Calculated properties

Sc2HfIr9 [P4/mmm], neutral B interstitial, 24-atom cell / DFT-PBEsol / near-Fermi-level density of states (DOS, window half-width ≈ 0.4 eV) 0.739 states/eV per atom
AcHO₂(100) slab [P2₁], thickness t = 17.0 Å / HISS / calculated band-gap energy 4.92 eV
RbLiZnO₂ [C2/m], In substituting for Zn, substitution level 1/6 / DFT (r2SCAN) / substitutional energy 1.61 eV
WFePt₂(110) slab [P4/mmm], thickness t = 5.8 Å / DFT (r2SCAN) / net magnetization 0.82 μB per atom
Ba₂WO₅ [Pnma], Cu substituting for W, substitution level 1/4 / DFT (r2SCAN) / lattice parameter along the a axis 7.398 Å / b 5.700 Å / lattice constant c 11.53 Å / average of the 6 shortest interatomic distances from the doping site 1.898 Å / ΔV_atom/V_atom -1.003 %
2H-SiC [P6₃mc], Br substituting for C, substitution level 1/36 / SG4 / substitutional energy 7.26 eV
YRuO3 [Pnma] / HSEsol / largest atomic spin magnetic moment 0.695 Bohr magnetons; vs lab value: ordered moment 0.33 μB (for Ru, 1.7 K, neutron powder diffraction)
ordered In₀.₆Ga₀.₄As₀.₄Sb₀.₆ [F222], Zn substituting for In (next to 4 As), substitution level 1/9 / hybrid DFT (HSE06) (remark: doubtful: it includes the strain energy of another functional's geometry) / substitutional energy 0.65 eV
Zr₂Ag₃(100) slab [P4/nmm], thickness t = 5.2 Å / mBEEF / calculated band-gap energy 0.00 eV
Ca₆NiAs₂(10-10) slab [P-62m], thickness t = 20.4 Å / DFT (r2SCAN) / near-Fermi-level density of states (DOS, window half-width ≈ 0.2 eV) 0.491 states/eV per atom
Y₂AuZn [P4/mmm], Ag substituting for Au, substitution level 1/8 / HSEsol / near-Fermi-level density of states (DOS, window half-width ≈ 0.4 eV) 0.507 states/eV per atom
Ta₂NbP, (010)-cut slab, film thickness ~14 Å, plane indexed on the ordered lattice / HSE03 / work function Φ 4.46 eV